DFT results

r²SCAN0 predicts that yttrium(III) fluoride (space group P-3c1, #165) has an average volume per atom of 11.3 Å³/atom. When YF3 (Pnma) is measured, the volume is 11.96 Å³/atom (diffraction).